Simulation summary

Compound & Space group & Case & Method & Remark & Result & expt. \\
\hline
NiTi2O6 & P4_2/mnm & - & r2SCAN+U & - & volume 9.9 Å3/atom & - \\
TlIn6Al8IrO24 & P-3m1 & - & r2SCANh & - & calculated density 6.51 g/cm3 & - \\
La(SeO3)F & P21/c & - & DFT (r2SCAN) & - & calculated density 5.19 g/cm3; energy above the lowest-energy combination of other phases 4 meV/atom; cohesive energy 5.23 eV/atom & - \\
Mo3PtN & Pm-3m & (221) surface & DFT (r2SCAN) & - & surface formation energy 2.39 J/m² & - \\
YRhWO6 & Pna2_1 & - & DFT (r2SCAN) & - & net spin moment 0.00 Bohr magnetons per atom & - \\
SrSn(PO4)2 & C2/c & - & an estimate of Ce³⁺'s light (r2SCAN+U ΔSCF and a learned potential's force constants) & - & estimated ΔE_Stokes(Ce³⁺) 0.13 eV; estimated FWHM of each of the two Ce³⁺ emission bands at 300 K 150 meV & - \\
CoAu7Bi4Sb12 & R-3 & - & DFT (r2SCAN) & - & calculated density 10.18 g/cm3; energy above the lowest-energy combination of other phases 36 meV/atom; cohesive energy 2.87 eV/atom; DOS at the Fermi level 0.45 per eV per atom & - \\
Pd6SnSi2 & P-6 & (11-21) face & RPBE & - & oxygen adsorption energy calculated with the RPBE functional 0.36 eV; CO adsorption energy (RPBE) -1.13 eV; RPBE-calculated ΔE_ads(O) − ΔE_ads(CO) 1.49 eV & - \\
CdIn2S4 & Fd-3m & (210) surface & r2SCAN+rVV10 & - & surface formation energy 0.75 J/m² & - \\
PdPtGa & Pnma & - & DFT (r2SCAN) & - & modulus of elasticity in shear 47 GPa; elastic modulus (E) 129 GPa & - \\
Ce3Ni3Sb4 & I-43d & - & DFT (r2SCAN) & - & calculated density 8.40 g/cm3; energy above the lowest-energy combination of other phases -29 meV/atom; cohesive energy 4.55 eV/atom & - \\
MgVO3 & P-1 & - & hybrid DFT (HSE06) & - & calculated direct band gap 3.05 eV & - \\
wurtzite-derived cadmium germanium nitride & - & (100) face, against: water & band alignment in G0W0 (on r2SCAN's bands) & - & quasiparticle ionisation energy (IE) from G_0W_0 6.83 eV; conduction-band margin for H₂ generation at pH 7 from one-shot GW -0.46 eV; limiting overpotential available for splitting neutral water at the most stable facet from one-shot GW -0.46 eV & - \\
La16ThScZn18Si18 & P-6 & - & DFT (r2SCAN) & - & calculated density 5.78 g/cm3; energy above the lowest-energy combination of other phases 18 meV/atom; cohesive energy 4.10 eV/atom; DOS at the Fermi level 0.54 per eV per atom & - \\
Zn2InSbN4 & Pmn2_1 & - & the study of doping limits (r2SCAN+rVV10, against HSE06's band edges) & - & p-type doping limit relative to the valence band maximum 0.88 eV; n-type Fermi-level pinning position below the conduction band edge -0.43 eV & - \\
Sr2LaN2Cl & P-3m1 & - & DFT (r2SCAN) & - & modulus of elasticity in shear 41 GPa; elastic modulus (E) 104 GPa & - \\
K4Hg2PoSe & I4_1/amd & - & r2SCAN+rVV10, harmonic & - & minimum optical phonon frequency at q = 0 (r2SCAN, imaginary given as negative) 20 cm^-1; ω_max(Γ) (r2SCAN, no LO-TO splitting) 149 cm^-1; lowest cell-doubling phonon frequency (r2SCAN, negative if imaginary) 20 cm^-1; frequency of the most unstable phonon mode from r2SCAN (negative, or 0 if all modes are stable) 0 cm^-1; highest r2SCAN phonon frequency 150 cm^-1; average phonon frequency (r2SCAN) 81 cm^-1 & - \\
Tl3In(SO4)4F4 & P-1 & (110) face & r2SCAN+rVV10 & - & ionization energy (IE) calculated with a semilocal XC functional 8.85 eV; CBM depth below vacuum (semi-local functional) 6.12 eV & - \\
pentacopper silicide & P-62m & (0001) face & DFT (r2SCAN) & - & surface formation energy 1.41 J/m² & - \\
Be2GeSiN4 & Pmc2_1 & - & DFT (r2SCAN) & - & bulk modulus B 224 GPa & - \\
LaBiO & P4/nmm & compare: mixture & LDA against the same mixture relaxed again & - & formation energy with respect to competing phases (LDA) 25 meV/atom & - \\
Pb2HfSnO6 & R3 & (01-12) face & DFT (r2SCAN) & may be polar & surface formation energy 1.01 J/m² & - \\
Mg12SbTe10I & Pmm2 & - & hybrid DFT (HSE06) & - & calculated bandgap energy 2.46 eV & - \\
cubic Sc2O3 & Ia-3 & - & hybrid DFT (HSE06) & - & volume 11.9 Å3/atom & volume = 11.96 Å³/atom (diffraction) \\
B9C2N9 & P-6m2 & - & hybrid DFT (HSE06) & - & calculated bandgap energy 0.11 eV & - \\
TaAsO4 & P2_1/c & - & DD-r2SCANH with spin-orbit coupling & - & E_g^dir − E_g (DD-r2SCANH) 0.20 eV & - \\
Ta2SiC & P6_3/mmc & - & DFT (r2SCAN) & - & modulus of elasticity in shear 121 GPa; elastic modulus (E) 309 GPa & - \\
FeAl3O6 & R3 & - & hybrid DFT (HSE06) & - & E_form -2.77 eV/atom & - \\
YbNb8C6As4 & P2/m & - & DFT (r2SCAN) & - & net spin moment 0.00 Bohr magnetons per atom & - \\
Ac2NPo & P4/nmm & - & DFT (r2SCAN) & - & calculated density 9.15 g/cm3; cohesive energy 4.93 eV/atom; DOS at the Fermi level 0.493 per eV per atom & - \\
Mg5InAl9Te20 & I-4 & - & an optimally tuned hybrid with spin-orbit coupling & - & calculated bandgap energy 2.99 eV & - \\
Na2Mg2Zr8In3N4 & P3m1 & - & DFT-PBEsol & - & volume 18.9 Å3/atom & - \\